Simulation summary

| compound | space group | case | method | remark | result | experimental value |
|---|---|---|---|---|---|---|
| TiGa3 | Pm-3m | - | r²SCAN | - | average volume per atom 15.4 Å3/atom | TiGa3 (I4/mmm): volume = 15.67 Å³/atom (diffraction) |
| trigonal GaAlSb2 | P3m1 | (11-20) face, 4.4 Å thick film | BLYP+D3 | - | ionization potential (IP) 4.78 eV | - |
| rhombohedral Li2BiAsO6 | R3 | - | MACE-MPA-0 (machine-learned potential) | - | bulk modulus K 65 GPa | - |
| monoclinic Pt12Pd2Au | C2/m | - | EAM (force field) | - | average volume per atom 15.1 Å3/atom | - |
| rhombohedral GeBi2Te4 | R-3m | neutral Cu at an interstitial site (Cu_i), 28-atom host supercell, chemical potentials taken from the elemental phases | r2SCAN+rVV10 | - | formation energy E_f 1.09 eV | - |
| romarchite (SnO) | - | - | r2SCAN+rVV10 | - | average volume per atom 17.2 Å3/atom | volume = 17.48 Å³/atom (diffraction) |
| trigonal MgZnO2 | P3m1 | - | HSE06@PBE | - | calculated smallest valence-to-conduction band gap at the same k-point 3.598 eV | MgZnO2 (alloy, P63mc): band gap = 4.5 eV (film) |
| tetragonal HfZrN2 | P4/mmm | B atom occupying a N lattice site (BN) (next to 2 Hf and 4 Zr), 1/16 substitution | r²SCAN | - | DOS within ~0.4 eV of EF 0.296 states/eV per atom | - |
| tetragonal CdTeMoO6 | P-421m | sheet, 2-layer | r2SCAN+D3(BJ) | - | E_vac − E_CBM 4.87 eV | - |
| β-Ge3N4 | P63/m | (0001) face, 7.7 Å thick film | GGA-PBE | doubtful: it includes the strain energy of another functional's geometry | surface formation energy 1.97 J/m^2 | - |
| Ti | P6/mmm | neutral O interstitial, 36-atom cell, from the pure elements | GGA-PBEsol | - | formation energy E_f -5.87 eV | - |
| 1T-SnSe2 | P-3m1 | sheet, 1 layer | PBE+D3 | - | ionization potential (IP) 5.96 eV | - |
| monoclinic In2GaAl2P5 | Cm | (010) face, 6.0 Å thick film | HSE06@PBE | - | ionization potential (IP) 5.91 eV | - |
| bcc Fe | Im-3m | - | SCAN | - | calculated energy band gap 0.00 eV | band gap = 0 eV (a metal, no gap) |
| trigonal In2GaP3 | P3m1 | Si atom occupying a P lattice site (SiP) (site 5 of 6), Si doping level: 16.7% | HSE | - | calculated largest gap near EF 0.330 eV; calculated HOMO-LUMO gap 0.000 eV | - |
| CuBi | P63/mmc | - | GGA-PBE | - | DOS within ~0.2 eV of EF 0.399 states/eV per atom; mean magnitude of the group velocity on the Fermi surface 8.901 10⁵ m/s | - |